Simulation summary

Within MACE-MPA-0 (machine-learned potential), Cs2KRbAu4Se4 (space group Imm2) (-1% uniaxial strain along [100]) (remark: doubtful: it relaxed to a cell whose proportions differ from the given one's by over 8%) is found to have a mean atomic volume of 38 Å³ per atom.
BaZnIn3 (space group I4mm, no. 107) was studied in vdW-DF2, where its mean atomic volume equals 32 Å³ per atom.
Within MACE-MPA-0 (machine-learned potential), BiNbO4 (space group Cm, no. 8) is found to have a mean atomic volume of 16 Å³ per atom. As measured, BiNbO4 (P-1) has a volume of 13.55 Å³/atom (diffraction).
TaNbAsP (space group Cm) was studied in rev-vdW-DF2, where its mean atomic volume equals 17 Å³ per atom.
AuGaTe2 (space group I-42d, no. 122) (+1.2% [110] uniaxial strain) was studied in DFT-HSE06, where its mean atomic volume equals 30 Å³ per atom.
Within DFT-r2SCAN, GaAl3As4 (space group P-43m, no. 215) (ε_biax = -3% in the (001) plane) is found to have a mean atomic volume of 22 Å³ per atom.
MoSi (space group P213, no. 198) was studied in rev-vdW-DF2, where its mean atomic volume equals 14 Å³ per atom.
rock-salt BaTe (space group Fm-3m, no. 225) was studied in DFT-HSE06, where its mean atomic volume equals 44 Å³ per atom. In the lab, BaTe (Fm-3m) shows a volume of 42.62 Å³/atom (diffraction).
CdPtSn2O6 (space group Cmmm, no. 65) was studied in DFT-r2SCAN, where its mean atomic volume equals 13 Å³ per atom.
Hg3In3As2PSe3 (space group Cm, no. 8) (ε_biax = +1.5% in the (010) plane) was studied in PET-MAD-S 1.6 (machine-learned potential), where its mean atomic volume equals 29 Å³ per atom.
Within PET-MAD-S 1.6+D3(BJ) (machine-learned potential), Sr2SeBr2 (space group C2/m, no. 12) is found to have a mean atomic volume of 34 Å³ per atom.
BaGa2Sb (space group P4mm, no. 99) was studied in r2SCAN+D3(BJ), where its mean atomic volume equals 29 Å³ per atom.
wurtzite BAs (space group P63mc) was studied in GFN1-xTB (tight binding), where its mean atomic volume equals 13 Å³ per atom. Experiment gives BAs (F-43m) a volume of 13.63 Å³/atom (diffraction).
In4BAs2PSb2 (space group Cm) (-2.4% biaxial strain in the (001) plane) was studied in vdW-DF2, where its mean atomic volume equals 29 Å³ per atom.
HgZn3S4 (space group Cm, no. 8) (at 2 gigapascals) was studied in DFT-HSE06, where its mean atomic volume equals 21 Å³ per atom.
Within DFT-HSE06, Ta3Pd (space group Pm-3n, no. 223) is found to have a mean atomic volume of 17 Å³ per atom.
Zr2Si2TeSe (space group P4mm, no. 99) (ε_biax = -2% in the (110) plane) was studied in PET-OMAD-S (machine-learned potential), where its mean atomic volume equals 19 Å³ per atom.
SnGe2Si3N8 (space group R-3m, no. 166) was studied in vdW-DF3-opt1, where its mean atomic volume equals 10 Å³ per atom.
Within HSE06+D3, In3Ga3Se2STe3 (space group P1) is found to have a mean atomic volume of 30 Å³ per atom.
Within DFT (LDA), CoAsO4 (space group C2/m, no. 12) (at 2 gigapascals) is found to have a mean atomic volume of 10 Å³ per atom.
Ti2TaMo3 (space group Cmmm, no. 65) (+1% [100] uniaxial strain) was studied in DFT (LDA), where its mean atomic volume equals 15 Å³ per atom.
Within r2SCAN+SOC, ScPdAuSn (space group F-43m, no. 216) is found to have a mean atomic volume of 18 Å³ per atom.
Within DFT-r2SCAN, MgCN2 (space group R-3m, no. 166) (ε_biax = -0.5% in the (11-20) plane) is found to have a mean atomic volume of 11 Å³ per atom.
Within DFT (LDA), 1T-HfS2 (space group P-3m1) is found to have a mean atomic volume of 21 Å³ per atom.
Ba2AuSb (space group Fm-3m) was studied in DFT-r2SCAN, where its mean atomic volume equals 35 Å³ per atom.
Within PET-OMAD-S (machine-learned potential), K2Li2TeSe (space group Pmc21, no. 26) is found to have a mean atomic volume of 26 Å³ per atom.
ZrSSe (space group P-3m1) was studied in r2SCAN+D3(BJ), where its mean atomic volume equals 24 Å³ per atom.
SnCSi6 (space group Pmm2, no. 25) was studied in GFN1-xTB (tight binding), where its mean atomic volume equals 19 Å³ per atom.
Within DFT-r2SCAN, Ge2N2O (space group Cmc21, no. 36) (+3% [010] uniaxial strain) is found to have a mean atomic volume of 14 Å³ per atom. Measurements on unstrained Ge2N2O (Cmc21) find a volume of 13.68 Å³/atom (diffraction).
InAl3Sb4 (space group I4/mmm, no. 139) was studied in PET-MAD-S 1.6 (machine-learned potential), where its mean atomic volume equals 25 Å³ per atom.
In6AlP7 (space group R3m, no. 160) was studied in PET-OMat-S (machine-learned potential), where its mean atomic volume equals 26 Å³ per atom.
Within SevenNet-l3i5 (machine-learned potential), Hf2ZrAlC4 (space group Pmmm) is found to have a mean atomic volume of 12 Å³ per atom.